Formula	Symmetry	Case	Theory	Remark	Result	measured
Au3Cu5O4	C2	-	SevenNet-l3i5 (machine-learned potential)	without LO-TO splitting	top optical phonon 621 cm⁻¹	-
monoclinic Ba2SrTi3O9	Pm, monoclinic	(001) in-plane biaxial strain of +1.2%	DFT (PBEsol)	-	mean electron mass 0.59 electron masses	-
NbCrSi	P-62m	-	WC	-	calculated band gap 0.00 eV	-
rhombohedral InScO3	R32, rhombohedral	-	WC	-	calculated smallest direct gap 3.079 eV	-
RhO2	-	two-dimensional crystal, biaxial in-plane strain ε = +2%	r2SCAN meta-GGA	-	work function 7.13 eV	-
GeTi3O8	R3m	+3.6% biaxial strain in the (0001) plane, other dimensions held	GFN1-xTB (tight binding)	-	calculated smallest direct gap 3.081 eV	-
tetragonal BaCaTi2O6	P4mm, tetragonal	-	DFT (PBEsol)	-	density 5.072 g/cm³; mean distance to the nearest neighbour 2.058 Å; lattice constant a 3.907 Å; lattice constant c 7.916 Å; mean distance from the Ca site to its 12 nearest neighbours 2.727 Å	-
trigonal BaAlSiH	P3m1, trigonal	(10-10) in-plane biaxial strain of +1%	GW (G₀W₀@PBE)	doubtful: the step to a band edge, which was taken from another method's bands, may not hold here	calculated band gap 1.03 eV	-
cubic ZrO2	Fm-3m, cubic	external pressure of 7.5 GPa	DFT (PBE)	-	volume 10.8 Å³ per atom	ZrO2 (Fm-3m) at ambient pressure: volume = 11.34 Å³/atom (diffraction)
hexagonal AlBAs2	P-62m, hexagonal	-	rev-vdW-DF2	doubtful	volume 19.8 Å³ per atom	-
rhombohedral Ga5Al2N7	R-3m, rhombohedral	-	RPBE	-	mean electron mass 0.30 electron masses	-
Zr4Ti3N7	C2/m	+1% biaxial strain in the (001) plane	DFT (PBEsol)	-	density of states within about 0.4 eV of the Fermi level 0.377 states/eV per atom; energy relative to the unstrained cell 3.363 meV/atom; mean in-plane stress, positive in tension 5.005 GPa	-
orthorhombic Hf2TiNbN4	Cmmm, orthorhombic	-	DFT (PBE)	-	volume 11.0 Å³ per atom	-
orthorhombic TiWO5	Amm2, orthorhombic	(010) in-plane biaxial strain of +1.2%	r2SCAN meta-GGA	-	volume 13.1 Å³ per atom	-
trigonal ordered Ga0.75Al0.25N	P3m1, trigonal	external pressure of 20 GPa	DFT (PBEsol)	-	change in volume -8.296 %	-
rhombohedral Li2MnTa3O8	R3m, rhombohedral	+1% [0001] uniaxial strain	DFT (PBE)	-	net moment 0.34 μB per atom	-
orthorhombic PtIrGeSi	Pmn21, orthorhombic	+2% [010] uniaxial strain	DFT (PBEsol)	-	density of states within about 0.2 eV of the Fermi level 0.181 states/eV per atom; energy relative to the unstrained cell 4.965 meV/atom; uniaxial stress, positive in tension 5.005 GPa	-
tetragonal Zr2CN	P4/mmm, tetragonal	-	LDA (VWN)	-	density of states within about 0.4 eV of the Fermi level 0.258 states/eV per atom	-
orthorhombic GeSi2O6	C222, orthorhombic	(001) in-plane biaxial strain of +0.8%	HSE06@PBE	-	calculated smallest direct gap 6.652 eV	-
Pt2Cu3	P-3m1	-	AM05	-	energy of formation 0.24 eV per atom	-
monoclinic Tl2Ga2SbBi3	Pm, monoclinic	(001) in-plane biaxial strain of -2.4%	DFT (PBEsol)	-	lattice constant a 4.338 Å; lattice constant b 4.325 Å; lattice constant c 11.98 Å; density 9.713 g/cm³; mean distance to the nearest neighbour 2.966 Å; shortest distance from Ga to its first shell of neighbours 2.785 Å	-
L10-ordered MnGa	-	-	DFT (PBEsol)	-	net moment 1.20 μB per atom	-
zinc blende InN	-	-	DFT (PBEsol)	without LO-TO splitting	top optical phonon 456 cm⁻¹	InN (F-43m): highest zone-centre phonon = 457 cm⁻¹ (film, Raman scattering)
trigonal ordered Cd0.5Zn0.5Se	P3m1, trigonal	(0001) in-plane biaxial strain of +0.5%	DFT (PBE)	-	calculated band gap 0.65 eV	unstrained Cd0.5Zn0.5Se (alloy, F-43m): band gap = 2.1 eV (experimental value quoted from Adachi's 2009 compilation)
Pb2CdSeTe2	P3m1	at 3 GPa	DFT (PBE)	-	bulk modulus 57 GPa	-
Pt4Tl2Bi3Br3	-	two-dimensional crystal	vdW-DF-cx	doubtful	ionization potential 5.13 eV	-
orthorhombic TaTiN2	Imm2, orthorhombic	-	DFT (PBEsol)	-	volume 10.1 Å³ per atom	-
triclinic Y5Al3O12	P-1, triclinic	in the Al3In5O12 lattice	RPBE	-	calculated smallest direct gap 5.481 eV	-
NiO	-	two-dimensional crystal	DFT (PBEsol)	-	work function 4.97 eV	-
PbSnSeTe	P4/mmm	+3.6% shear strain between [110] and [001]	PET-MAD-S 1.6 (machine-learned potential)	-	energy relative to the unstrained cell 1.357 meV/atom; shear stress 0.403 GPa	-
orthorhombic ordered InTe0.5S0.5	Fmmm, orthorhombic	(001) in-plane biaxial strain of -0.5%	WC	-	calculated band gap 0.00 eV	-
orthorhombic Ta2WMo2	Fmmm, orthorhombic	-	rSCAN	-	calculated band gap 0.00 eV	-